Calculated properties

crystal & space group & functional & cell volume per atom [Å^3/atom] & lab value \\
\hline
cubic BaCl2 & - & PET-MAD-S 1.6 (machine-learned potential) & 32.9 & volume 32.95 Å³/atom (diffraction) \\
Au3SSe3V & R3m, No. 160 & HSE06 hybrid DFT & 27.1 & - \\
Nb2CrMn3 & P4/mmm & r2SCAN meta-GGA & 13.1 & - \\
Ta5VN6 & P-6 & r2SCAN meta-GGA & 11.0 & - \\
Ce2O2Te & P-3m1 & DFT (PBEsol) & 20.2 & Ce2O2Te (I4/mmm): volume 21.57 Å³/atom (diffraction) \\
Ge2Si4Ti2V & C222, No. 21 & DFT (PBEsol) & 13.9 & - \\
Al3NiPd2 & P4/mmm, No. 123 & SOGGA & 13.2 & - \\
B2HfPt2 & I4/mmm, No. 139 & BEEF-vdW & 12.7 & - \\
Al2Co3In & P4/mmm, No. 123 & HSEsol & 12.0 & - \\
Br4IIn4Tl & Imm2, No. 44 & PET-MAD-S 1.6 (machine-learned potential) & 37.4 & - \\
ordered Sn0.25Ge1.75C & P3m1, No. 156 & BLYP & 17.5 & - \\
C2Ge5Pb & Pmm2, No. 25 & HISS+SOC & 18.1 & - \\